DFT results

PBEsol predicts that CsGaS2-mC16 (space group C2/c) has a volume of 30.2 Å³/atom. Experiment gives CsGaS2 (C2/c) a volume of 30.83 Å³/atom (diffraction). rVV10 gives trigonal Hf2ZrSe4Te2 (space group P3m1) (at 2 GPa) a volume of 26.3 Å³/atom. PBEsol predicts that monoclinic Ce2Co2Si3Ge3 (space group C2) has a volume of 16.5 Å³/atom. SCAN+rVV10 predicts that orthorhombic Ru4Al3Ge (space group Pmmm) has a volume of 13.0 Å³/atom. PET-OMat-S (machine-learned potential) predicts that rhombohedral Mg4Rh3Cu (space group R-3m) has a volume of 15.1 Å³/atom. LDA predicts that hexagonal Hf5TiS6 (space group P-62m) (+1% biaxial strain in the (0001) plane) has a volume of 16.2 Å³/atom. r2SCAN+D3(BJ)+SOC predicts that tetragonal Mo2Si (space group I4/mcm) has a volume of 14.2 Å³/atom. PET-OMat-S (machine-learned potential) predicts that tetragonal Y3Si2 (space group P4/mbm) has a volume of 23.7 Å³/atom.